BiNbSe [C2/m, monoclinic]
functional: r2SCAN
mean interband ε2 from 800 to 2500 nm: 18

Y3Cu4Si2 [P-62m]
functional: r2SCAN
absorption of a small sphere in water (400 to 700 nm): 15 μm²/μm³
absorption of a small sphere in water (700 to 1350 nm): 6.6 μm²/μm³

YP5O14 (yttrium pentaphosphate) [C2/c, monoclinic]
functional: r2SCAN shifted to the HSE06 gap
refractive index at long wavelengths: 1.59
electronic permittivity: 2.54
refractive index at 589 nm: 1.61
birefringence at long wavelengths: 0.027
birefringence at 589 nm: 0.029
Abbe number: 80

Sr2Ca2MnFe3O12 [Pm]
functional: r2SCAN+U
field gradient Vzz (Mn): 0.96 ×10²¹ V/m²
field gradient's asymmetry (Mn): 0.58
quadrupole coupling size (Mn): 7.63 MHz
highest NQR line (Mn): 2.16 MHz

Rh5B2 [C2/c, monoclinic]
functional: r2SCAN
plasma frequency: 2.69 eV
rms Fermi velocity: 1.82 ×10⁵ m/s
resistivity times mean free path: 13.6 ×10⁻¹⁶ Ω m²
lowest plasma frequency: 2.49 eV
highest plasma frequency: 2.94 eV
resistivity times mean free path along best axis: 11.8 ×10⁻¹⁶ Ω m²

CuZn2SbSe4 [I-42m]
functional: r2SCAN + spin-orbit coupling
r2SCAN gap with the coupling: 0.51 eV

AuSn5P4 [I4/mmm, tetragonal]
functional: r2SCAN
states at the Fermi level: 0.39 per eV per atom

YbPt [Pnma, orthorhombic]
functional: r2SCAN
states at the Fermi level: 2.19 per eV per atom

PdPt6Zn [P4/mmm, tetragonal]
functional: r2SCAN
energy of formation: -0.21 eV/atom

C3H10CdCl3N [Pnma, orthorhombic]
functional: r2SCAN+rVV10
mean Bader basin volume (N): 9.0 Å³
mean Bader basin volume (H): 5.7 Å³
mean Bader basin volume (Cd): 15.8 Å³
mean Bader basin volume (C): 9.6 Å³
mean Bader basin volume (Cl): 31.2 Å³

PdCrGeO6 [P42nm, tetragonal]
functional: r2SCAN
electrons per atom (filled shells, Ge 4p): 0.9
band centre from the valence band top (filled shells, Ge 4p): -5.69 eV
electrons per atom (filled shells, O 2p): 4.9
band centre from the valence band top (filled shells, O 2p): -3.75 eV

CaFePoO6 [P-31c]
functional: r2SCAN+U
effective density of valence states at 300 K: 1.2e+20 per cm³
distance to the next valence band of its spin: 0.00 eV
distance to the valence top of the other spin: 0.64 eV

MgCuAgAu [F-43m, cubic]
functional: r2SCAN
unscreened plasma energy of free electrons: 8.58 eV
plasmonic quality −ε1/ε2 at 633 nm: 7.2
sunlight absorbed by an opaque piece: 15 %
daylight through a 10 nm film: 57 %
mean interband ε2 from 800 to 2500 nm: 25

SrPdF4 [Fddd, orthorhombic]
functional: r2SCAN
electron mass (along c): 5.5 m_e
electron mass (along a): 8.1 m_e
electron mass (along b): 30 m_e

KBaAmO4 [I4mm, tetragonal]
functional: r2SCAN shifted to the HSE06 gap
refractive index at long wavelengths: 2.00
electronic permittivity: 3.98
refractive index at 589 nm: 2.06
birefringence at long wavelengths: 0.104
birefringence at 589 nm: 0.102
Abbe number: 20

CsEuZnO3 [Cmcm, orthorhombic]
functional: r2SCAN
electron mass (along a): 4.3 m_e
electron mass (along c): 26 m_e

ScPt3Ge2 [C2/m, monoclinic]
functional: r2SCAN
mean Bader basin volume (Sc): 11.6 Å³
mean Bader basin volume (Pt): 20.7 Å³
mean Bader basin volume (Ge): 14.1 Å³

C30H30Er2N2O16 [P-1, triclinic]
functional: r2SCAN+rVV10
remark: 4f levels left out
gap slope with pressure: -122 meV/GPa
calculated gap slope with log volume: 2.27 eV
calculated least direct gap slope with log volume: 1.95 eV
hydrostatic bulk modulus: 18.6 GPa

BaNb2N4 [Cc, monoclinic]
functional: HSE06
calculated band gap: 3.17 eV

Mg2Ni3Sn [R-3m]
functional: r2SCAN
reflectance (450 nm): 49 %
reflectance (550 nm): 50 %
reflectance (633 nm): 59 %
reflectance (650 nm): 60 %

Y4Bi2Sb [I-42d, tetragonal]
functional: r2SCAN+rVV10
plasma frequency: 1.08 eV
rms Fermi velocity: 1.76 ×10⁵ m/s
resistivity times mean free path: 82.8 ×10⁻¹⁶ Ω m²
lowest plasma frequency: 1.04 eV
highest plasma frequency: 1.10 eV
resistivity times mean free path along best axis: 81.9 ×10⁻¹⁶ Ω m²

Rh2Pt9Cu [P4/mmm]
functional: r2SCAN
largest spin moment within a sphere: 0.61 μB

RbPd(SO4)2 [P-1, triclinic]
functional: r2SCAN
electrons per atom (filled shells, O 2p): 4.8
band centre from the valence band top (filled shells, O 2p): -3.24 eV

AcRu2Si2 [I4/mmm, tetragonal]
functional: r2SCAN
unscreened plasma energy of free electrons: 3.95 eV
least unscreened plasma energy over polarisations: 3.23 eV
lowest plasmon: 15.06 eV
sunlight absorbed by an opaque piece: 52 %
daylight through a 10 nm film: 29 %
width of hyperbolic range: 0.00 eV

scheelite-type UGeO4
functional: HSE06
calculated least direct gap: 3.07 eV

ZrPtSn [P63mc, hexagonal]
functional: r2SCAN
resistivity times mean free path along worst axis: 134 ×10⁻¹⁶ Ω m²

Sr5Sn2P6 [Pbam, orthorhombic]
functional: r2SCAN+rVV10
shear modulus: 30.3 GPa
Young's modulus: 75.7 GPa
Poisson ratio: 0.25
density: 4.11 g/cm³
hydrostatic bulk modulus: 50.1 GPa
universal anisotropy index: 0.31

C6H10CdCl4N2 [P21/c, monoclinic]
functional: r2SCAN+rVV10
volume: 12.0 Å³/atom
observed: volume = 12.26 Å³/atom (296 K, diffraction)

C4H8CoO7 [P-1, triclinic]
functional: r2SCAN+U+rVV10
volume: 9.1 Å³/atom
observed: volume = 9.49 Å³/atom (167 K, diffraction)

BaIn3Sn [Imm2, orthorhombic]
functional: r2SCAN
energy of formation: -0.47 eV/atom

SrFeO3 (strontium ferrate(IV)) [C2221, orthorhombic]
functional: r2SCAN+U
gap slope with pressure: -35.1 meV/GPa
calculated gap slope with log volume: 4.11 eV
calculated least direct gap slope with log volume: 3.81 eV
log moment slope with log volume: 0.28
hydrostatic bulk modulus: 117 GPa
observed: SrFeO3 (Pm-3m): bulk modulus = 146 GPa

Rb2CuAsCl6 [Fm-3m, cubic]
functional: r2SCAN+rVV10
electron density of states mass: 0.90 m_e
effective density of conduction states at 300 K: 2.1e+19 per cm³
distance to the next conduction band: 2.19 eV
hole mass: 0.42 m_e
hole density of states mass: 1.1 m_e
effective density of valence states at 300 K: 3.1e+19 per cm³